Simulation summary

We ran PBEsol on NaCuS in #198 and found that its net spin moment is 0.00 Bohr magnetons per atom.
We ran r²SCAN+rVV10 on RbSc3Te5 in C2/m and found that its crystal density is 4.92 g/cm3, its energy above the convex hull of competing phases is -4 meV atom⁻¹ and its cohesive energy (E_coh) is 4.36 eV/atom.
We ran r2SCAN on a (001)-oriented VZn surface in #67 and found that its surface energy σ is 0.83 J m⁻².
We ran r2SCAN on Ti₃N₂ in #63 and found that its crystal density is 5.07 g/cm3, its energy above the convex hull of competing phases is 54 meV atom⁻¹, its cohesive energy (E_coh) is 6.35 eV/atom and its DOS(E_F) is 0.65 per eV per atom.
When TaPt₅Al in #123 is calculated with r2SCAN, the atomic volume is 15.8 Å³/atom.
When Mg₆Ni₃Zn₂InSb₃Te₆ in #156 is calculated with r2SCAN, the atomic volume is 22.9 Å³/atom.
When Ti₄GaC₂Bi₂ in #194 is calculated with r2SCAN, the net spin moment is 0.00 Bohr magnetons per atom.
We ran r2SCAN on a (112)-oriented Ba₃Pt₇Au₈ surface in #65 and found that its WF is 4.17 eV.
We ran r2SCAN on a (011)-oriented λ-lanthanum orthoborate surface and found that its surface energy σ is 0.82 J m⁻².
We ran r2SCAN on a (100)-oriented Y₂Cu₈InSn surface in #115 and found that its surface energy σ is 1.23 J m⁻².
When NdOCl in P4/nmm (face: (0 0 1)) is calculated with r²SCAN+rVV10, the Wulff-averaged surface energy is 0.73 J m⁻², the fraction of the Wulff shape covered by the predominant {hkl} family is 47 %, the flatness of the equilibrium crystal shape is 2.45, the degree of elongation of the equilibrium particle shape is 1, the Wulff crystal sphericity is 0.82 and the energy of formation of a 5 nm nanocrystal is -3.349 eV/atom.
When the (211) surface of Pb2Gd2O7 in Fd-3m is calculated with r2SCAN, the VBM depth below vacuum is 5.12 eV.
When NaLi₁₀Ca₄NbSi₄S₂₀ in #121 is calculated with r²SCAN+rVV10, the crystal density is 2.33 g/cm3, the energy above the convex hull of competing phases is 18 meV atom⁻¹ and the cohesive energy (E_coh) is 4.32 eV/atom.
We ran r²SCAN+D4 on La₂CBr₂ in #164 and found that its atomic volume is 28.6 Å³/atom.
We ran r2SCAN on TaNb2AuC2S in P-6m2 and found that its G is 92 GPa and its Young's modulus of elasticity is 239 GPa.
When Ga₂ZrSe₄ in #160 is calculated with HSE06, the computed band gap is 1.15 eV.
We ran HSE06 on PbS (lead monosulfide) in #2 and found that its computed smallest direct band-gap energy E_g,dir is 1.82 eV. In the lab, PbS (rocksalt, Fm-3m) shows a smallest direct gap of 0.41 eV (300 K, direct).
We ran HSE06 on CuBS2 in Pca21 and found that its computed smallest direct band-gap energy E_g,dir is 3.09 eV. In experiments on CuBS2 (I-42d), the band gap is 3.61 eV (powder, UV-Vis diffuse reflectance).
We ran r²SCAN+rVV10 on K₂NiTe₂ in #71 and found that its atomic volume is 30.5 Å³/atom.
We ran r2SCAN on a (112̄0)-oriented Ta₉Au₂ surface in #166 and found that its WF is 4.56 eV.
We ran an optimally tuned hybrid (PBE-based) on Ta₉O₂₁(AsO₄) in #82 and found that its tuned short-range exact-exchange mixing parameter is 24.5 % and its spread of the Wannier function used for tuning is 1.18 Å².
When Sc5O7 in C2/m is calculated with r2SCAN, the K_0 is 193 GPa.
We ran r2SCAN on Ca₂Sc₂O₅ in #55 and found that its atomic volume is 12.4 Å³/atom.
When Sc₂S₃ (discandium trisulfide) in #70 is calculated with an optimally tuned hybrid, the computed band gap is 2.37 eV. Measurements on it find a band gap of 2.8 eV.
When BaHSi₂B₂O₈F in #8 is calculated with DD-r²SCANH with spin-orbit coupling, the minimum direct energy gap less the fundamental gap with the dielectric-dependent hybrid DD-r²SCANH is 0.00 eV.
We ran r2SCAN on Sc₄Pt₃Sb₄ in #115 and found that its atomic volume is 22.5 Å³/atom.
We ran derived from a search for surface states (r²SCAN) on CdZnBe2O4 in Pc and found that its surface band gap as a percentage of the bulk gap at the semi-local level is 92 %.
We ran HSE06 on NaSrCaSiO₄F in #69 and found that its computed smallest direct band-gap energy E_g,dir is 6.84 eV.
When AgTa₇S₁₄ in #176 is calculated with r2SCAN, the crystal density is 6.70 g/cm3, the energy above the convex hull of competing phases is 3 meV atom⁻¹, the cohesive energy (E_coh) is 5.69 eV/atom and the DOS(E_F) is 0.29 per eV per atom.
We ran r2SCAN on a neutral V(O) center in Mg₂GeO₄ (magnesium orthogermanate) in #91 (oxygen-rich environment) and found that its ΔE_f is 5.78 eV.
We ran r2SCAN on SrCaW₂O₈ in #82 and found that its G is 36 GPa and its Young's modulus of elasticity is 95 GPa.
When Tl₂MoO₆ in #13 is calculated with HSE06, the computed smallest direct band-gap energy E_g,dir is 2.80 eV.